At the DFT (r2SCAN) level, Sr₂ZrAlO₆ (Fm3̄m) shows a unit-cell edge length a of 7.931 Å.
At the DFT (r2SCAN) level, Zr₂Ni₄AlSb (C2/m) shows a unit-cell edge length a of 7.172 Å, a lattice parameter b of 4.140 Å, a length of lattice vector c of 8.179 Å, a ρ_calc of 7.741 g/cm3, an average distance from each atom to its closest neighbor of 2.531 Å and an average distance d_avg from Al to the 6 nearest atoms of 2.477 Å.
According to DFT (PBEsol), a Ba_{La} center in MgLaYAl (F4̄3m) (1 in every 8 substituted) has a unit-cell edge length a of 7.499 Å, an average of the 8 shortest interatomic distances from the doping site of 3.313 Å and a ΔV_atom/V_atom of 1.386 %.
According to DFT (r2SCAN), a Nb_{Sn} center in BeSnPAs (I2₁2₁2₁) (1 in every 8 substituted) has a unit-cell edge length a of 5.497 Å, a lattice parameter b of 5.502 Å, a length of lattice vector c of 11.08 Å, an average of the 4 shortest interatomic distances from the doping site of 2.485 Å and a ΔV_atom/V_atom of -0.405 %.
At the DFT (r2SCAN) level, a Pb_{Ru} center in RuAl₂ (I4/mmm) (4.17% Pb substitution) shows a unit-cell edge length a of 3.157 Å, a length of lattice vector c of 8.404 Å, an average of the 14 shortest interatomic distances from the doping site of 2.930 Å and a ΔV_atom/V_atom of 1.749 %.
At the DFT (r2SCAN) level, Mg₁₄InBi (P6̄m2) shows a unit-cell edge length a of 6.414 Å and a length of lattice vector c of 10.29 Å.
According to DFT (r2SCAN), a S_{Te} center in hexagonal palladium monotelluride (1 in every 16 substituted) has a unit-cell edge length a of 4.152 Å, a length of lattice vector c of 5.743 Å, an average of the 6 shortest interatomic distances from the doping site of 2.715 Å and a ΔV_atom/V_atom of -1.438 %.
At the hybrid DFT (HSE06) level, a N_{O} center in MgHOF (Pnma) (1 in every 8 substituted) shows a unit-cell edge length a of 10.17 Å, a lattice parameter b of 3.075 Å, a length of lattice vector c of 4.697 Å, an average distance from the dopant atom to the nearest neighboring atom of 1.016 Å and a ΔV_atom/V_atom of 1.226 %.
According to hybrid DFT (HSE06), a Sn_{W} center in zinc tungsten oxide (P2/c) (1 in every 4 substituted) has a unit-cell edge length a of 4.693 Å, a lattice parameter b of 5.770 Å, a length of lattice vector c of 5.034 Å, an average of the 6 shortest interatomic distances from the doping site of 2.054 Å and a ΔV_atom/V_atom of 2.863 %.
According to DFT (r2SCAN), CuGeP2 (I-42d) has a unit-cell edge length a of 5.321 Å, a length of lattice vector c of 10.50 Å, a ρ_calc of 4.427 g/cm3, an average distance from each atom to its closest neighbor of 2.272 Å and a minimum nearest-neighbour distance of 2.248 Å.
At the DFT (r2SCAN) level, a Bi_{S} center (next to 3 Cd and 1 Mg) in Mg₂Cd₃HgS₆ (Cm) (1 in every 18 substituted) shows a unit-cell edge length a of 15.37 Å, a lattice parameter b of 4.153 Å, a length of lattice vector c of 9.816 Å, an average of the 4 shortest interatomic distances from the doping site of 2.822 Å and a ΔV_atom/V_atom of 2.083 %.
According to DFT (r2SCAN), a Ta_{Hf} center in HfNiCuIn (P3̄m1) (1 in every 8 substituted) has a unit-cell edge length a of 4.307 Å, a length of lattice vector c of 7.930 Å, an average of the 14 shortest interatomic distances from the doping site of 2.916 Å and a ΔV_atom/V_atom of -0.762 %.
At the DFT (r2SCAN) level, a two-dimensional (2D) nanosheet of TiSnPt₂Se₈ shows a unit-cell edge length a of 3.707 Å, a lattice parameter b of 12.57 Å and a thickness excluding van der Waals radii of 3.171 Å.
At the DFT (r2SCAN) level, MgGa2SiN4 (I-42m) shows a unit-cell edge length a of 4.538 Å and a length of lattice vector c of 8.505 Å.
At the DFT (r2SCAN) level, Y2Pt6Al (C2/m) shows a unit-cell edge length a of 9.595 Å, a lattice parameter b of 5.576 Å, a length of lattice vector c of 6.239 Å, a ρ_calc of 14.11 g/cm3, an average distance from each atom to its closest neighbor of 2.585 Å and an interaxial angle β in the conventional cell of 104.1 degrees.
At the DFT (r2SCAN) level, AgZn₂GaSe₄ (Pm) shows a unit-cell edge length a of 6.748 Å, a lattice parameter b of 3.999 Å and a length of lattice vector c of 7.108 Å.
At the DFT (r2SCAN) level, a K_{Sr} center in Ba₅Sr₂Ca₅ (C2/m) (1 in every 6 substituted) shows a unit-cell edge length a of 14.24 Å, a lattice parameter b of 6.751 Å, a length of lattice vector c of 14.17 Å, an average of the 14 shortest interatomic distances from the doping site of 4.442 Å and a ΔV_atom/V_atom of 0.724 %.
According to hybrid DFT (HSE06), ordered Zr₀.₅Ti₀.₅O₂ (I4₁md) has a unit-cell edge length a of 6.675 Å, a length of lattice vector c of 6.198 Å, a ρ_calc of 4.885 g/cm3, an average distance from each atom to its closest neighbor of 1.960 Å and a minimum nearest-neighbour distance of 1.922 Å. Experimentally, Zr0.5Ti0.5O2 (orthorhombic, Pbcn) has a density of 5.15 g/cm³ (theoretical density from unit cell).
At the hybrid DFT (HSE06) level, orthorhombic perovskite strontium zirconium oxide (Pnma) shows a unit-cell edge length a of 5.826 Å, a lattice parameter b of 8.191 Å and a length of lattice vector c of 5.779 Å. In experiments on SrZrO3 (Pnma), a = 5.821, b = 8.208, c = 5.801 Å (orthorhombic perovskite, Pnma setting, powder XRD, on the paper's own axes).
According to DFT (r2SCAN), YbCuAs₂ (P4/nmm) (remark: doubtful) has a unit-cell edge length a of 3.896 Å. Experiment gives it a = 3.842 Å.
According to DFT (r2SCAN), a Sn_{Ga} center (site 2 of 2) in ordered Ga₀.₂₅Al₀.₇₅As (P3m1) (25% Sn substitution) has a unit-cell edge length a of 4.014 Å, a length of lattice vector c of 26.80 Å, an average of the 4 shortest interatomic distances from the doping site of 2.731 Å and a ΔV_atom/V_atom of 2.271 %.
At the DFT (r2SCAN) level, Sr₃Ta₂TiO₉ (P3̄m1) shows a unit-cell edge length a of 5.648 Å and a length of lattice vector c of 6.921 Å.
At the DFT (r2SCAN) level, substitutional vanadium on the titanium site in Nb₃TiC₂Ge₂ (P3m1) (1 in every 4 substituted) shows a unit-cell edge length a of 3.201 Å, a length of lattice vector c of 12.64 Å, an average of the 3 shortest interatomic distances from the doping site of 2.087 Å and a ΔV_atom/V_atom of -0.595 %.
At the DFT (r2SCAN) level, a S_{Se} center in Zn₂OSe (I4̄2d) (1 in every 8 substituted) shows a unit-cell edge length a of 5.082 Å, a length of lattice vector c of 10.11 Å, an average of the 4 shortest interatomic distances from the doping site of 2.354 Å and a ΔV_atom/V_atom of -0.947 %.